[HSE] monoclinic HgK2Br4 in C2/m: calculated band gap = 2.9 eV
[revPBE0] zinc-blende MgTe: calculated band gap = 4.0 eV [lab value: band gap 3.6 eV]
[HSE] rhombohedral CdPb4Se5 in R-3m: calculated band gap = 0.8 eV
[DSH] BaSr2Te3 in P-3m1: calculated band gap = 2.9 eV